First-principles data

Q: What does LDA+SOC give for a sheet of Al2TeSe in R3m (4 layers) (remark: doubtful)?
A: The CBM depth below vacuum is 4.55 eV.

Q: What does PBEsol give for the w-BN(112̄0) surface in P6₃mc (5.1 Å thick film)?
A: The nearest-neighbor distance averaged over all atoms is 1.462 Å, the distance between the top and bottom atomic planes of the slab is 3.720 Å and the minimum nearest-neighbour distance is 1.416 Å.

Task: estimate the RPBE result for Ge₆Si₆SeN₁₅ in R3.
Answer: theoretical largest energy gap near the Fermi level 1.425 eV and theoretical highest occupied to lowest unoccupied eigenvalue gap 0.000 eV

Task: estimate the PBEsol result for the MoPtNi(100) surface in Imm2 (6.7 Å thick film).
Answer: surface energy per unit area 2.92 J/m^2

Task: estimate the r²SCAN result for the (100) surface of TiVO4 in P-421m (9.1 Å film).
Answer: VBM depth below vacuum 5.84 eV

Q: What does RPBE give for the hcp Ag(0001) surface (9.4 Å thick film)?
A: The electron work function is 4.25 eV.
Experiment gives Ag (phase not stated) a work function of 4.46 eV (average over surfaces).

Q: What does PBE give for D019 MoRh3 in P63/mmc?
A: The lattice parameter a is 5.505 Å and the unit cell dimension c is 4.373 Å.
Measurements on it find a = 5.456, c = 4.35 Å (diffraction).

Task: estimate the PBEsol result for the NiCuAl₂(110) surface in P4/mmm (10.2 Å thick film).
Answer: electron work function 4.69 eV

Task: estimate the PBEsol result for anti-K2NiF4-type Sr₄Sb₂O.
Answer: volume 29.6 Å³ per atom

Q: What does PET-OMat-S (machine-learned potential) give for gallium on the aluminum site (4-fold site) in Al₂CTe in R3m (1 in every 32 substituted)?
A: The ΔE_sub is 0.48 eV.

Task: estimate the LDA result for arsenic on the tin site (next to 2 Ge and 2 Sn) in Sn₂GeSi in Pmm2 (biaxial ε_∥ = +0.5% on (001) ≡ {001}_tet, 6.25% As) (remark: doubtful).
Answer: average DOS within approximately ±0.4 eV of the Fermi level 0.157 states/eV per atom

Task: estimate the r²SCAN result for zinc on the aluminum site in AlNbO₄ in Pbcn (1 in every 8 substituted).
Answer: ΔE_sub 6.39 eV

Q: What does PBEsol give for beta-SiC?
A: The lattice parameter a is 4.355 Å.
As measured, it has a = 4.348 Å (cubic).

Q: What does PBE+D3(BJ) give for a sheet of WS2 in P63/mmc (1 layer)?
A: The energy of cleavage is 0.55 J/m^2.

Task: estimate the PBE result for the V₂RhCoGe₂(100) surface in Pmn2₁ (5.6 Å thick film).
Answer: electron work function 4.34 eV

Task: estimate the PBE result for a neutral missing tantalum atom (site 3 of 3) in Ta₃Al₅ in P4/mmm (32-atom host supercell).
Answer: mean outward displacement of first-shell atoms from the defect site -0.053 Å and maximum displacement of a host atom from its unrelaxed position 0.063 Å